Simulation summary

formula  symmetry  method  volume [Å^3/atom]  observed
rutile TiO2  -  r2SCAN+U  10  volume 10.38 Å³/atom (diffraction)
WMn2Al2Si4  I4/mmm  DFT (r2SCAN)  13  -